Computed values

[GGA-PBEsol] tetragonal Fe4Co3Pd (P4/mmm): cell volume per atom = 11.7 Å³/atom
[MACE-MPA-0 (machine-learned potential)] TaWNi3Cu (R3m): cell volume per atom = 12.7 Å³/atom
[GGA-PBE] CuAu-ordered AlGaN2: cell volume per atom = 11.2 Å³/atom
[PET-OMAD-S (machine-learned potential)] monoclinic HfO2, -1.5% [010] uniaxial strain: cell volume per atom = 11.3 Å³/atom; vs lab value: unstrained HfO2 (P21/c): volume 11.53 Å³/atom (diffraction)
[SevenNet-l3i5 (machine-learned potential)] orthorhombic MgSnTa2O8 (Amm2): cell volume per atom = 14.2 Å³/atom
[MACE-MPA-0 (machine-learned potential)] rhombohedral CaCNSb (R3m), P = 1.5 GPa: cell volume per atom = 21.1 Å³/atom
[GGA-PBE] cubic HfGe (Fm-3m): cell volume per atom = 20.1 Å³/atom
[GGA-PBE] rhombohedral MgCdSTe (R3m): cell volume per atom = 29.4 Å³/atom
[SevenNet-0 (machine-learned potential)] tetragonal FeNi2 (I4/mmm), (001)-plane biaxial strain: +2.4%: cell volume per atom = 10.9 Å³/atom
[PBE+rVV10L] Ga3Al2As5 (R3m): cell volume per atom = 23.4 Å³/atom
[GGA-PBE] rhombohedral BVGe2 (R3m) (remark: not the ground state): cell volume per atom = 17.5 Å³/atom
[PET-MAD-S 1.6+D3(BJ) (machine-learned potential)] AlH3 (R-3c), at 4.5 GPa: cell volume per atom = 7.3 Å³/atom; vs lab value: AlH3 (Pnnm) at ambient pressure: volume 9.52 Å³/atom (293 K, diffraction)
[rSCAN] hexagonal Cs2CO3 (P6_3/mcm): cell volume per atom = 20.4 Å³/atom; vs lab value: Cs2CO3 (P21/c): volume 21.21 Å³/atom (diffraction)
[GGA-PBE] HgSe (P3221): cell volume per atom = 30.1 Å³/atom; vs lab value: HgSe (F-43m): volume 27.98 Å³/atom (diffraction)
[SevenNet-l3i5 (machine-learned potential)] cubic BaTiO3 (Pm-3m), -0.8% uniaxial strain along [110]: cell volume per atom = 13.1 Å³/atom; vs lab value: unstrained BaTiO3 (Pm-3m): volume 13.14 Å³/atom (298 K, diffraction)
[LAK] tetragonal HfSiGe2 (P-4m2): cell volume per atom = 26.1 Å³/atom
[r²SCAN] face-centered cubic Mo: cell volume per atom = 15.9 Å³/atom; vs lab value: Mo (Im-3m): volume 15.57 Å³/atom (diffraction)
[PET-OMat-S (machine-learned potential)] orthorhombic VNbO4 (Cmmm), (010)-plane biaxial strain: +1%: cell volume per atom = 11.8 Å³/atom
[GGA-PBE] Cu5NiSn2 (Pmm2), +0.8% uniaxial strain along [010]: cell volume per atom = 14.3 Å³/atom
[SevenNet-l3i5 (machine-learned potential)] tetragonal CeLaTa2Te2 (P4mm): cell volume per atom = 29.6 Å³/atom
[PBE+D3(BJ)] ScSbSTe2 (R3m): cell volume per atom = 27.2 Å³/atom
[SevenNet-l3i5 (machine-learned potential)] trigonal Nb5MoC3N3 (P3m1), (0001)-plane biaxial strain: -0.75%: cell volume per atom = 10.9 Å³/atom
[r²SCAN] In6AlGaSe8 (Amm2): cell volume per atom = 28.3 Å³/atom
[GGA-PBEsol] monoclinic Cd3SSeTe (Cc): cell volume per atom = 28.8 Å³/atom